Calculated properties

hybrid DFT (HSE06) run on In3Al2P4Sb [R3m] finished: computed energy gap = 1.09 eV
hybrid DFT (HSE06) run on CaCuC₂ (calcium copper carbide) [Amm2] finished: computed energy gap = 0.00 eV
DFT (r2SCAN) run on In₂GaAl₂N₅ (indium gallium aluminum nitride) [Cm] finished: computed energy gap = 1.59 eV
HSE12s run on orthorhombic chromium monoboride finished: computed energy gap = 0.00 eV [lab value: band gap 0 eV (orthorhombic, Bf type, metallic, no gap)]
DSH run on Sr3CaN2F2 [R-3m] finished: computed energy gap = 3.36 eV
HISS run on ScTiCu₄GaAl [P4/mmm] finished: computed energy gap = 0.00 eV
hybrid DFT (HSE06) run on RbKBr2 [R-3m] finished: computed energy gap = 5.43 eV
PBE0 run on pyrochlore Lu₂Zr₂O₇ finished: computed energy gap = 4.74 eV
DFT (LDA) run on TeCl₃ [Cm] finished: computed energy gap = 2.31 eV
DFT (LDA) run on MgCdPt₂In₂ intermetallic [P4̄m2], biaxially strained by +2% in the (001) plane finished: computed energy gap = 0.00 eV
PBE0 run on Li2ClI [I-42d], +1.5% biaxial strain in the (001) plane finished: computed energy gap = 6.16 eV
OFR2 run on ZnAlBO₄ [I4̄] finished: computed energy gap = 4.08 eV
optB86b-vdW run on Nb₃PtN (niobium platinum nitride) [Pmmm] finished: computed energy gap = 0.00 eV
PBEsol+DMFT run on Nb₄CN₃ [Amm2] finished: computed energy gap = 0.00 eV
HSE12s+SOC run on Pb₃CdTe₄ (lead cadmium telluride) [Cmmm] finished: computed energy gap = 0.00 eV
rVV10 run on Pd₃TeSe₅ [P3m1] finished: computed energy gap = 0.00 eV
hybrid DFT (HSE06) run on ScAlN₂ (scandium aluminum nitride) [P4/mmm], at 1.5 GPa finished: computed energy gap = 1.81 eV
DD-r2SCANH run on KBiSSe [R3m] finished: computed energy gap = 2.26 eV
hybrid DFT (HSE06) run on PbCO₂Cl [C2/m], biaxially strained by -2% in the (010) plane finished: computed energy gap = 4.26 eV
hybrid DFT (HSE06) run on delafossite silver aluminum oxide [R3̄m], biaxially strained by +0.8% in the (101̄0) plane finished: computed energy gap = 2.74 eV [lab value: unstrained AgAlO2 (3-layer polytype, R-3m): band gap 3.2 eV (powder, diffuse reflectance)]
GW (G0W0@r2SCAN) run on HgGa2S2Se2 [C2] finished: computed energy gap = 2.38 eV
PBEsol+D3 run on Al4SiGe3P4 [Cm], -1% biaxial strain in the (001) plane finished: computed energy gap = 0.52 eV
HLE17 run on TiSi₂C₃ [Pmm2], with the lattice vectors of ZrSi₂C₃ finished: computed energy gap = 1.49 eV
r2SCAN+D4 run on Mg₂Cd₂SSe₃ [P3m1], biaxially strained by +2% in the (112̄0) plane finished: computed energy gap = 1.61 eV